Calculated properties

HSEsol run on CaInVF₆ (space group P312, trigonal), -2.25% uniaxial strain along [0001], other dimensions held finished: lowest optical phonon at the zone centre (negative if imaginary) = 54.26 cm⁻¹
vdW-DF2 run on Mo₂CSi (space group Imm2, orthorhombic) finished: formation energy = 0.27 eV per atom
r2SCAN meta-GGA run on InAl3Ga2N6 (space group Cm), -3% biaxial strain in the (001) plane finished: lattice constant a = 5.383 Å, lattice constant b = 9.312 Å, lattice constant c = 5.246 Å, density = 5.295 g/cm³, mean distance to the nearest neighbour = 1.886 Å, shortest distance from In to its first shell of neighbours = 2.102 Å
AM05+U run on LaIr₃B₂ (space group P6/mmm, hexagonal) finished: computed band gap = 0.00 eV [observed: band gap 0 eV (a metal, no gap)]
N12 run on LiAlSn₂O₆ (space group R3, rhombohedral) (remark: doubtful: it includes the strain energy of another functional's geometry) finished: formation energy = -2.08 eV per atom
r2SCAN meta-GGA run on Ge₃Al₅ (space group Cmmm, orthorhombic) finished: volume = 16.8 Å³ per atom
HSE06 hybrid DFT run on Ir2Cu2Ni (space group C2/m) finished: density of states within about 0.2 eV of the Fermi level = 0.465 states/eV per atom, spin polarisation near the Fermi level = 4.35 %, largest spin moment on one atom = 1.136 μB
r2SCAN meta-GGA run on Cs₂RhF₅ (space group P4/mmm, tetragonal) finished: formation energy = -2.49 eV per atom
DFT-LDA run on InGaF₆ (space group R3̄, rhombohedral) finished: mean electron effective mass = 0.75 electron masses
r2SCAN meta-GGA run on InGaBi2 (space group P-4m2) (remark: metallic, and in good metals electrons carry most of the heat; the lattice part leaves out scattering by electrons, so may be too high) finished: lowest optical phonon at the zone centre (negative if imaginary) = 28.14 cm⁻¹, mean lattice thermal conductivity at 300 K = 7.346 W/(m K), lattice thermal conductivity across the c axis at 300 K = 7.408 W/(m K), lattice thermal conductivity along the c axis at 300 K = 7.222 W/(m K), mean lattice thermal conductivity at 300 K with a single isotope of each element = 7.366 W/(m K)
DFT (PBEsol) run on LaAuGa₆ (space group P4/mmm, tetragonal), at 15 GPa finished: lowest optical phonon at the zone centre (negative if imaginary) = 43.71 cm⁻¹
DFT-LDA run on Hg₂SSe (space group I4̄2d, tetragonal) finished: volume = 26.5 Å³ per atom